Q: What does PBE give for orthorhombic Nb3NiB4 (Pmmm)?
A: The volume is 11 Å³ per atom.

Task: estimate the r²SCAN result for elpasolite K2NaCrF6.
Answer: density 3.18 g/cm³, energy above competing phases -43 meV/atom and cohesive energy 4.32 eV/atom

Q: What does r²SCAN give for monoclinic BaBr2·2H2O (C2/c)?
A: The density is 3.83 g/cm³, the energy above competing phases is -22 meV/atom and the cohesive energy is 3.76 eV/atom.
Experimentally, BaBr2·2H2O (C2/c) has a density of 3.69 g/cm³ (monoclinic).

Task: estimate the r²SCAN result for trigonal SrFe2O2S2 (P-3m1).
Answer: magnetisation with spins free to turn 0.00 T and net moment per magnetic atom with spins free to turn 0.00 μB

Task: estimate the r2SCAN+rVV10 result for orthorhombic NdTaO4 (Pnma).
Answer: volume 13 Å³ per atom
Experiment gives NdTaO4 (C2/c) a volume of 13.06 Å³/atom (diffraction).

Q: What does PBE give for tetragonal TiNi2Al4Si3 (I4/mmm)?
A: The net moment is 0.0 μB per atom.

Q: What does r²SCAN give for monoclinic LiGaVO4 (C2)?
A: The largest atomic moment is 0.75 μB, the magnetisation is 0.00 T and the lead of parallel spins over the best other order is -3.9 meV per magnetic atom.

Task: estimate the r²SCAN result for tetragonal HgCdSiTe4 (I-4).
Answer: energy above competing phases 6 meV/atom and cohesive energy 2.44 eV/atom